Calculated properties

compound	symmetry	case	functional	remark	bulk modulus [GPa]	experiment
GaCoCuSc	F-43m	-	PBEsol	-	140	-
zinc metatitanate	Cmc21	-	PET-MAD-S 1.6 (machine-learned potential)	-	166	-
MoCdN2	P63mc	-	r2SCAN	-	204	-
Ba2PI	P-3m1	-	PET-OMat-S (machine-learned potential)	-	23	-
Ba3SrN4Cl2	P1	-	PBEsol	-	44	-
Ga3AlP2Sb2	P3m1	-	SevenNet-0 (machine-learned potential)	-	51	-
Rb2PbCd2Te4	C2/m	-	PBEsol	-	21	-
Sr3As2	P-3m1	-	PET-OMAD-S (machine-learned potential)	-	33	-
Co4MoTi5	P4/mmm	-	PBEsol	-	191	-
strontium metasilicate	Pm-3m	at p = 10 GPa	AFQMC	-	270	SrSiO3 (Pm-3m) at ambient pressure: bulk modulus 211 GPa (diamond-anvil cell P-V data)
TiAgNaF6	P312	-	BEEF-vdW	-	30	-
RuLa2P	Amm2	-	PET-OMAD-S (machine-learned potential)	doubtful: it relaxed to a cell whose proportions differ from the given one's by over 8%	65	-
CuNaBa4O6	C2/m	-	HSE06	-	73	-
MgPb2SnTe4	P2/m	-	PET-MAD-S 1.6 (machine-learned potential)	-	41	-
In2Mg6La	P4/mmm	-	r2SCAN	-	45	-
Ru3Nb2La	P4/mmm	-	HSE06	-	174	-
AlIn4PN4	Imm2	-	PET-MAD-S 1.6 (machine-learned potential)	-	124	-
PdRh2Hf	P4/mmm	-	PBEsol	-	231	-
CuAg	P4/mmm	-	AM05	-	135	-
VCsCl6	R-3	-	LDA	-	23	-
Rh2BaAsP	I4mm	-	PET-OMAD-S (machine-learned potential)	-	83	-
Be2MgP2	P-3m1	-	PET-OMAD-S (machine-learned potential)	-	90	-
scandium(III) oxide	R-3	-	PBEsol	-	150	Sc2O3 (Ia-3): bulk modulus 189 GPa (powder, equation of state)
BiScRa2O6	Fm-3m	-	PBEsol	-	132	-